Calculated properties

[r2SCAN+rVV10] AsO5Sb in C2/c, no. 15: V/N = 13 Å³ per atom [measured: AsO5Sb (P212121): volume = 14.04 Å³/atom (diffraction)]
[r2SCAN+rVV10] AlCl6Ga in P-31m, no. 162: V/N = 23 Å³ per atom
[HSE] NiGa2O4 in P4122: largest atomic magnetic moment = 1.70 μ_B, magnetisation μ0M = 0.00 T, energy advantage of parallel spin alignment over the best alternative arrangement = -2 meV per magnetic atom
[r²SCAN] Ba2O5RbV in I4/mcm, no. 140: net magnetization = 0.0 μB/atom
[r²SCAN] As6CdO24Ti4 in P21/c, no. 14: calculated band gap = 2.9 eV
[r²SCAN] C10Cs12Pd5 in R-3, no. 148: formation energy from the elements = 0.0 eV/atom
[r²SCAN] Al4CuNi3 in Im-3m, no. 229: bulk modulus = 169 GPa
[r2SCAN+rVV10] Hg4CdTeS4 in I-4: formation energy from the elements = -0.3 eV/atom